First-principles data

[GW (G0W0@PBE)] BaSrF4 (space group R-3m): calculated bandgap = 9.8 eV
[HSEsol] CaZn3S3Se (space group P3m1): calculated bandgap = 2.7 eV
[PBE0@PBE] demicheleite-(Cl) (BiSCl): calculated bandgap = 3.1 eV [expt.: band gap = 1.9 eV (powder)]
[HSE06 hybrid DFT] KEuHfWO6 (space group F-43m): calculated bandgap = 0.0 eV